Simulation summary

According to PET-OMat-S (machine-learned potential), Sr2TiMnO6 (#123) (at 8 GPa) (remark: not the ground state) has a mean atomic volume of 11.4 Å³ per atom. Experiment gives unstrained Ag3AsSe3 (R3c) a volume of 23.06 Å³/atom (diffraction). According to GGA-PBEsol, Ag3AsSe3 (R3c) (+0.75% biaxial strain in the (0001) plane) has a mean atomic volume of 22.3 Å³ per atom. At the PET-OMat-S (machine-learned potential) level, Nb2WMo2 (I4/mmm) (-1.5% uniaxial strain along [100]) shows a mean atomic volume of 16.7 Å³ per atom. Experimentally, Sb2Te3 (R-3m) has a volume of 31.24 Å³/atom (diffraction). According to SevenNet-l3i5+D3(BJ) (machine-learned potential), Sb2Te3 (Pnma) has a mean atomic volume of 31.6 Å³ per atom. According to GFN1-xTB (tight binding), Ga4AlP5 (R3m) (-2.25% biaxial strain in the (0001) plane) has a mean atomic volume of 21.5 Å³ per atom. At the r2SCAN meta-GGA level, Lu2GaAlO6 (#8) shows a mean atomic volume of 11.7 Å³ per atom. At the GGA-PBE level, Ti3V2Ge3 (#193) shows a mean atomic volume of 15.2 Å³ per atom. According to GGA-PBEsol, K2ZrMoSe6 (#123) (at 6 GPa) has a mean atomic volume of 24.7 Å³ per atom. At the PET-OMat-S (machine-learned potential) level, AuIn (#221) shows a mean atomic volume of 21.6 Å³ per atom. Measurements on SiO2 (P3221) at ambient pressure find a volume of 12.57 Å³/atom (diffraction). According to BLYP, SiO2 (#182) (at 6 GPa) has a mean atomic volume of 14.6 Å³ per atom. Measurements on AgInTe2 (I-42d) find a volume of 33.02 Å³/atom (diffraction). According to r2SCAN+SOC, AgInTe2 (#166) has a mean atomic volume of 27.3 Å³ per atom. At the PET-OMat-S (machine-learned potential) level, WTiNb2O8 (#6) (+1% uniaxial strain along [001]) shows a mean atomic volume of 11.9 Å³ per atom. At the MACE-MPA-0 (machine-learned potential) level, K2AgGaH6 (#225) (at 6 GPa) shows a mean atomic volume of 11.2 Å³ per atom. Experimentally, MgAu (Pm-3m) at ambient pressure has a volume of 17.48 Å³/atom (diffraction). At the MACE-MPA-0 (machine-learned potential) level, B2 MgAu (Pm-3m) (at 8 GPa) shows a mean atomic volume of 16.5 Å³ per atom. At the GGA-PBEsol level, Al8PAs6Sb (#25) shows a mean atomic volume of 23.3 Å³ per atom. At the MACE-MPA-0 (machine-learned potential) level, cubic perovskite BaMoO3 (+1% biaxial strain in the (110) plane) shows a mean atomic volume of 14.5 Å³ per atom. At the rev-vdW-DF2 level, Ge4SSe3 (P21) (+2.4% uniaxial strain along [010]) shows a mean atomic volume of 23.1 Å³ per atom. At the r2SCAN meta-GGA level, DyAl2 (#227) shows a mean atomic volume of 20.3 Å³ per atom. At the GGA-PBEsol level, ZnGeO2 (#36) shows a mean atomic volume of 11.8 Å³ per atom. At the DFT-LDA level, PbRu3O8 (#65) (-0.5% biaxial strain in the (001) plane) shows a mean atomic volume of 11.0 Å³ per atom. According to RPBE, V2RuFe (#123) (+1.6% biaxial strain in the (100) plane) has a mean atomic volume of 13.5 Å³ per atom. At the PET-OMAD-S (machine-learned potential) level, Sn2Ge3SiN8 (#8) (+1.5% biaxial strain in the (001) plane) shows a mean atomic volume of 11.0 Å³ per atom. Experimentally, Ta (P-421m) has a volume of 18.44 Å³/atom (295 K, diffraction). According to GGA-PBE, fcc Ta has a mean atomic volume of 18.8 Å³ per atom. At the Stillinger-Weber (force field) level, Cd2HgS2Se (#156) shows a mean atomic volume of 25.9 Å³ per atom. According to SevenNet-l3i5 (machine-learned potential), Mg3SSe2 (#156) has a mean atomic volume of 25.6 Å³ per atom. In experiments on MgCl2 (R-3m), the volume is 21.88 Å³/atom (diffraction). According to DFT-LDA, chloromagnesite (MgCl2) has a mean atomic volume of 20.5 Å³ per atom. According to GGA-PBE, Zr6GaSn (#187) has a mean atomic volume of 21.5 Å³ per atom. According to SevenNet-0+D3(BJ) (machine-learned potential), Mg2CdZn2O5 (#160) has a mean atomic volume of 12.9 Å³ per atom. At the PET-MAD-S 1.6 (machine-learned potential) level, Zn5S4Se (R3m) shows a mean atomic volume of 20.2 Å³ per atom. According to GGA-PBEsol, TiMoN2 (#12) (+0.8% biaxial strain in the (100) plane) has a mean atomic volume of 9.7 Å³ per atom. At the rev-vdW-DF2 level, ordered SnS0.75Se1.25 (#8) shows a mean atomic volume of 25.1 Å³ per atom. At the SevenNet-l3i5 (machine-learned potential) level, PbSi5C5Sn (#6) shows a mean atomic volume of 14.8 Å³ per atom.